Formula; Symmetry; Case; Method; Remark; Calculated band gap [eV]; experiment
B8N2AsP3Sb2; C2; -; r2SCANh; -; 2.06; -
Zr2I5Cl; Amm2; -; HSE06+D3(BJ); doubtful: this method may have relaxed the cell to another structure than the given one; 0.51; -
ordered Zn0.5Hg0.5S0.25Se0.75; P-42_1m; -; WC; -; 0.00; -
Ba3RuFe2S9; P-3m1; -; HSE06; -; 0.00; -
CoMn2TaO6; P1; -; HSE06; -; 1.71; -
Cd3Mg2Te5; R3m; +2.4% biaxial strain in the (0001) plane; LAK; -; 1.64; Cd0.6Mg0.4Te (alloy, F-43m): band gap 2.35 eV (film, 5 K)
C6H8Cl2N2Pd; P2/c; -; r2SCAN+rVV10; -; 1.56; -
AgCu2Sn5; Cm; -; r2SCAN; -; 0.00; -
GdLiS2; R-3m; -; LDA; -; 1.31; -
ScAgSe2; C2/m; -; evGW@r2SCAN; -; 2.87; -
MnFe4Pt2Ni; P2/m; Pmmm order; r2SCAN; -; 0.00; -
HgZn5; P-62m; -; PBEsol; -; 0.00; -
HMnOBr; Cmc2_1; -; GW (G0W0@r2SCAN); -; 4.17; -
NiPt2; Cmmm; -; SCAN; -; 0.00; -
CsK2AsO4; I-42m; -; PBEsol; -; 3.52; -
CmS2; P2_1/m; [001] axis strained uniaxially by +0.8%; PBEsol; -; 0.00; -
Ti4MoGeSi2; Imm2; (001) in-plane biaxial strain of +2.4%; HSE06; -; 0.00; -
Ir3RuO8; Immm; +3% uniaxial deformation along [100], cell otherwise fixed; HSE06; -; 0.00; -
K2CuAuCl6; I4/mmm; -; r2SCAN0; doubtful: the step to a band edge, which was taken from another method's bands, may not hold here; 1.68; -
C3HClTe3; P2_1/c; at 4 gigapascals; LDA; -; 0.61; -
Cu2SnTe3; Cmc21; +2% biaxial strain in the (001) plane; r2SCAN; -; 0.00; -
AgCu2O4; Imma; -1.5% biaxial strain in the (010) plane; AM05; -; 0.00; -
ZnAl2GeO6; P-6m2; -; AM05; -; 0.00; -
Sc6HfGeN; F-43m; -; r2SCAN; -; 0.00; -
n-butane (C4H10); -; -; SCC-DFTB+LJ (tight binding); -; 13.16; -
Ca2ScBiO6; Fm-3m; -; DD-RSH-CAM; -; 5.26; -
PbGe2Cl6; C2/m; -; r2SCAN; -; 3.26; -
Sn2HfO4; P42/mbc; -; r2SCAN+D3(BJ)-ATM; -; 2.16; -
BaTa2Sb2O11; Cm; -; r2SCAN; -; 3.09; -
C10H9NO2; P2_1; at 4 gigapascals; HSE06+D3(BJ); -; 3.64; -
ordered Ti4Sn0.5Ge0.5N2O; Imm2; -3.6% (001) biaxial strain, out-of-plane dimension fixed; HSE06; -; 0.00; -
Hf2Ge; I4/mcm; +1.5% uniaxial strain along [110]; HSE06; -; 0.00; unstrained Hf2Ge (I4/mcm): band gap 0 eV (metallic, no gap)